First-principles data

G0W0 from HSE06 gives α-P₂Zn₃ in P4₂/nmc (structure relaxed at the r²SCAN level) a calculated smallest valence-to-conduction band separation at the same k-point of 1.42 eV. Experimentally, P2Zn3 (P42/nmc) has a band gap of 1.51 eV (300 K).

r²SCAN predicts that BLi₂Pd₃ in P4₃32 has an E_f of -0.45 eV atom⁻¹.

HSE06+D3 predicts that MgO₃Si ilmenite has a compression modulus of 225 GPa. When it is measured, the bulk modulus is 212 GPa (ilmenite, adiabatic).

PBE0 predicts that hcp Zn in P6₃/mmc (remark: without LO-TO splitting) has a highest-frequency Γ mode without LO–TO splitting of 131 cm^-1. When it is measured, the highest zone-centre phonon is 4.57 THz (hcp, 80 K, Γ3+ mode).

PBE0 gives EuO in Fm-3m a calculated energy gap of 0.89 eV. When EuO (Fm-3m) is measured, the band gap is 1.15 eV.

LDA predicts that B2 NiTi in Pm-3m has a G_iso of 24.6 GPa, a tensile modulus (isotropic) of 70.8 GPa, a ν (polycrystalline) of 0.438, a stiffness matrix element C11 of 201 GPa, a stiffness matrix element C12 of 186 GPa and a stiffness matrix element C13 of 186 GPa. In the lab, NiTi (Pm-3m) shows a Young's modulus of 83 GPa (austenite), a Poisson's ratio of 0.33 (austenite, typical value for wire), a C11 of 180 GPa (B2) and a C12 of 150 GPa (B2). In the lab, NiTi (phase not stated) shows a shear modulus of 27 GPa (parent (austenite) phase).

RPA gives AlB2-type CrB2 in P6/mmm (on the r2SCAN structure) an E_f of -0.34 eV atom⁻¹. In the lab, it shows a formation enthalpy of -125.5 kJ/mol (hexagonal, 298 K).

HSE gives CeNi2Al3 in P6/mmm a magnetic moment per atom of 0.16 μ_B/atom.

MS2 predicts that C15 NbCo2 in Fd-3m has an E_f of -0.11 eV atom⁻¹. Experiment gives it a formation enthalpy of -13.7 kcal/mol (298 K).

HSEsol predicts that CdI2-type GeI₂ has a calculated energy gap of 2.51 eV. In the lab, it shows a band gap of 2.59 eV (optical measurement).

r²SCAN-L gives L12 Rh₃Ta an average volume per atom of 14.7 Å³/atom. Measurements on it find a volume of 14.38 Å³/atom (diffraction).

PBE+D3 predicts that GeK₄P₄S₁₂ in C2/c has a calculated smallest valence-to-conduction band separation at the same k-point of 2.02 eV.

r²SCAN+D4 gives defect chalcopyrite CdIn₂Te₄ a length of lattice vector a of 6.317 Å and a c of 12.511 Å. Experiment gives it a = 6.205, c = 12.41 Å (defect chalcopyrite, 298 K).

GGA-PBEsol predicts that Co₂GaTi in Fm-3m has a length of lattice vector a of 5.753 Å. Experimentally, it has a = 5.844 Å (diffraction).

HSEsol predicts that Cu2ZnSnSe4 in I-42m has an E_f of -0.52 eV atom⁻¹. When Cu2ZnSnSe4 (I-4) is measured, the formation enthalpy is -392 kJ/mol, or -0.5079 eV/atom (calorimetry of direct synthesis from the elements).

r²SCAN predicts that MoO₅V in P4/n has a calculated smallest valence-to-conduction band separation at the same k-point of 1.19 eV. As measured, it has an optical gap of 0.9 eV (direct allowed extrapolation, lower of two edges, photoacoustic spectroscopy).